Experiment gives GeS (amorphous) a density of 3.31 g/cm³.
Q: What does r2SCAN+D3(BJ) give for germanium monosulfide (GeS) (Pmma)?
A: The length of lattice vector a is 4.137 Å, the unit-cell edge length b is 3.409 Å, the unit-cell parameter c is 7.429 Å, the crystallographic density D_x is 3.319 g/cm³ and the mean nearest-neighbor separation is 2.234 Å.

Q: What does DFT-r2SCAN give for Sn5GeN8 (R-3m)?
A: The length of lattice vector a is 6.320 Å, the unit-cell parameter c is 15.40 Å, the crystallographic density D_x is 7.275 g/cm³ and the mean nearest-neighbor separation is 2.081 Å.

Task: estimate the DFT-r2SCAN result for Zn2CuBa (Cmcm) (+1.5% [100] uniaxial strain).
Answer: length of lattice vector a 4.182 Å, unit-cell edge length b 11.71 Å, unit-cell parameter c 7.452 Å, crystallographic density D_x 6.035 g/cm³, mean nearest-neighbor separation 2.667 Å and min. Zn–1NN distance 2.508 Å

Q: What does r2SCAN+D3(BJ) give for PdO2F2 (P-1) ((100)-plane biaxial strain: +2.4%)?
A: The length of lattice vector a is 4.577 Å, the unit-cell edge length b is 5.531 Å, the unit-cell parameter c is 5.786 Å, the crystallographic density D_x is 4.651 g/cm³, the mean nearest-neighbor separation is 1.715 Å and the min. O–1NN distance is 1.290 Å.

Experiment gives GeTe (halite, Fm-3m) at ambient pressure a density of 6.14 g/cm³. Experiment gives GeTe (β, cubic, Fm-3m) at ambient pressure a = 6.012 Å.
Q: What does DFT-r2SCAN give for cubic germanium telluride (at a pressure of 2 GPa)?
A: The length of lattice vector a is 5.907 Å, the crystallographic density D_x is 6.453 g/cm³, the mean nearest-neighbor separation is 2.953 Å, the min. Ge–1NN distance is 2.953 Å, the d_max from Ge to its first coordination shell is 2.953 Å and the volume change is -3.467 %.

Q: What does DFT-PBE give for Cr6HfGe6 (P6/mmm)?
A: The length of lattice vector a is 5.044 Å and the unit-cell parameter c is 8.278 Å.

In experiments on GaTi2N (hexagonal, P63/mmc), the density is 5.73 g/cm³ (calculated from lattice parameters).
Task: estimate the DFT-r2SCAN result for GaTi2N (R-3m).
Answer: length of lattice vector a 2.992 Å, unit-cell parameter c 20.01 Å, crystallographic density D_x 5.762 g/cm³ and mean nearest-neighbor separation 2.254 Å

Experimentally, V2ZnO4 (Fd-3m) has a density of 5100 kg/m³.
Q: What does DFT-PBEsol give for V2ZnO4 (R3m) (ferromagnetic)?
A: The length of lattice vector a is 5.848 Å, the unit-cell parameter c is 14.82 Å, the crystallographic density D_x is 5.250 g/cm³ and the mean nearest-neighbor separation is 1.940 Å.

Experiment gives PuNi5 (P6/mmm) a = 4.861, c = 3.982 Å (CaZn5 type, Ni-rich) and a density of 10.8 g/cm³ (CaZn5 type, X-ray).
Task: estimate the DFT-PBEsol result for PuNi5 (P6/mmm).
Answer: length of lattice vector a 4.795 Å, unit-cell parameter c 3.897 Å, crystallographic density D_x 11.50 g/cm³ and mean nearest-neighbor separation 2.453 Å

Task: estimate the DFT-HSE06 result for Cs2HAuI6 (I4/mmm).
Answer: length of lattice vector a 8.711 Å, unit-cell parameter c 11.35 Å, crystallographic density D_x 4.725 g/cm³ and mean nearest-neighbor separation 2.734 Å

Q: What does DFT-r2SCAN give for Sn4GeTe5 (I4/mmm)?
A: The length of lattice vector a is 4.458 Å, the unit-cell parameter c is 31.48 Å, the crystallographic density D_x is 6.294 g/cm³, the mean nearest-neighbor separation is 3.097 Å, the min. Te–1NN distance is 3.025 Å and the d_max from Te to its first coordination shell is 3.250 Å.

Q: What does DFT-r2SCAN give for Cu2AgNi (P2/m) ((100)-plane biaxial strain: -1%)?
A: The length of lattice vector a is 4.495 Å, the unit-cell edge length b is 2.641 Å, the unit-cell parameter c is 4.449 Å, the crystallographic density D_x is 9.720 g/cm³, the mean nearest-neighbor separation is 2.587 Å and the min. Ni–1NN distance is 2.587 Å.

Q: What does DFT-r2SCAN give for CuLaSrS3 (Cmcm) (+1.6% [010] uniaxial strain)?
A: The length of lattice vector a is 4.040 Å, the unit-cell edge length b is 13.18 Å, the unit-cell parameter c is 10.81 Å, the crystallographic density D_x is 4.460 g/cm³, the mean nearest-neighbor separation is 2.556 Å and the min. La–1NN distance is 2.870 Å.

Experimentally, GaMg2 (P-62c) has a = 7.87, c = 6.95 Å (hexagonal) and a density of 3.25 g/cm³ (single crystal, X-ray density).
Q: What does DFT-PBEsol give for GaMg2 (P-62c)?
A: The length of lattice vector a is 7.662 Å, the unit-cell parameter c is 6.965 Å, the crystallographic density D_x is 3.329 g/cm³, the mean nearest-neighbor separation is 2.818 Å, the min. Ga–1NN distance is 2.734 Å and the d_max from Ga to its first coordination shell is 3.004 Å.

Task: estimate the DFT-r2SCAN result for Pd2IrLa3Mg3 (P-62m).
Answer: length of lattice vector a 7.604 Å, unit-cell parameter c 4.250 Å, crystallographic density D_x 6.981 g/cm³ and mean nearest-neighbor separation 2.923 Å

Q: What does PBE+U give for Fe5TiLi6O12 (C2)?
A: The length of lattice vector a is 5.120 Å, the unit-cell edge length b is 9.122 Å, the unit-cell parameter c is 10.04 Å and the conventional-cell β is 90.40 deg.

Experiment gives Ca2Al2O5 (Ima2) a = 14.469 Å (powder, Rietveld refinement, on the paper's own axes). Experiment gives Ca2Al2O5 (orthorhombic, Ima2) at ambient pressure a density of 3480 kg/m³, or 3.48 g/cm³ (prepared at 2500 MPa, X-ray density).
Task: estimate the DFT-HSE06 result for dicalcium aluminate (Ca2Al2O5) (Ima2) (at a pressure of 4 GPa).
Answer: length of lattice vector a 14.27 Å, unit-cell edge length b 5.369 Å, unit-cell parameter c 5.187 Å, crystallographic density D_x 3.578 g/cm³, mean nearest-neighbor separation 1.909 Å and min. O–1NN distance 1.738 Å

Task: estimate the DFT-r2SCAN result for Ga4In3P6As (R3m).
Answer: length of lattice vector a 4.011 Å, unit-cell parameter c 69.07 Å, crystallographic density D_x 4.576 g/cm³ and mean nearest-neighbor separation 2.420 Å

Q: What does DFT-r2SCAN give for Ta2CrRu (P4/mmm)?
A: The length of lattice vector a is 3.109 Å, the unit-cell parameter c is 6.259 Å, the crystallographic density D_x is 14.14 g/cm³ and the mean nearest-neighbor separation is 2.680 Å.

Q: What does DFT-r2SCAN give for Y8ON (C2) ((010)-plane biaxial strain: +1.5%)?
A: The length of lattice vector a is 11.89 Å, the unit-cell edge length b is 5.269 Å, the unit-cell parameter c is 10.70 Å, the crystallographic density D_x is 4.116 g/cm³, the mean nearest-neighbor separation is 2.196 Å and the min. N–1NN distance is 2.195 Å.

Q: What does DFT-r2SCAN give for ZnMgO2 (P3m1) (+1.5% [11-20] uniaxial strain)?
A: The length of lattice vector a is 3.259 Å, the unit-cell parameter c is 5.105 Å, the crystallographic density D_x is 4.257 g/cm³, the mean nearest-neighbor separation is 1.974 Å, the min. Mg–1NN distance is 1.964 Å and the d_max from Mg to its first coordination shell is 1.983 Å.

Task: estimate the DFT-PBEsol result for Ga2Ni4GdLa (P-6m2) (at a pressure of 4 GPa).
Answer: length of lattice vector a 4.097 Å, unit-cell parameter c 8.922 Å, crystallographic density D_x 8.584 g/cm³, mean nearest-neighbor separation 2.499 Å, min. Gd–1NN distance 2.673 Å and d_max from Gd to its first coordination shell 3.180 Å

Q: What does DFT-PBEsol give for Co6RhRu3 (P3m1) (remark: doubtful)?
A: The length of lattice vector a is 2.592 Å, the unit-cell parameter c is 20.14 Å, the crystallographic density D_x is 10.76 g/cm³, the mean nearest-neighbor separation is 2.475 Å, the min. Rh–1NN distance is 2.568 Å and the d_max from Rh to its first coordination shell is 2.658 Å.

Q: What does DFT-HSE06 give for CdBH5 (C2/c) (-0.5% biaxial strain in the (001) plane)?
A: The length of lattice vector a is 6.720 Å, the unit-cell edge length b is 7.357 Å, the unit-cell parameter c is 6.662 Å, the crystallographic density D_x is 2.925 g/cm³, the mean nearest-neighbor separation is 1.402 Å and the min. Cd–1NN distance is 1.836 Å.